Calculated properties

compound, space group, functional, volume [Å³/atom], measured
PtTl₂K₃O₆, No. 12, DFT-r2SCAN, 15.4, -
PbSr₂Te₃, No. 71, r2SCAN+rVV10, 36.2, -
C14H32Cl8Fe2N4O6, P-1, r2SCAN+rVV10, 10.2, -
BiTlF₆, No. 163, DFT-r2SCAN, 17.3, -
PuBaCsCl₆, No. 163, r2SCAN+rVV10, 38.3, -
In₂IrSr, No. 63, DFT-r2SCAN, 24.3, -
SnCrS₂, No. 166, DFT-r2SCAN, 20.9, -
K₇Pt₄(CN)₁₆·6H₂O, No. 2, r2SCAN+rVV10, 14.3, volume = 14.99 Å³/atom (diffraction)
Ag₉Ca₂Ba, No. 166, DFT-r2SCAN, 22.3, -
PuULi₂F₈, No. 82, r2SCAN+U, 13.4, -
Li₂N₈H₂₄Te₂, No. 2, r2SCAN+rVV10, 9.9, "volume = 10.34 Å³/atom (123 K, diffraction)"
PuNa₂Br₂Cl₄, No. 12, r2SCAN+rVV10, 28.5, -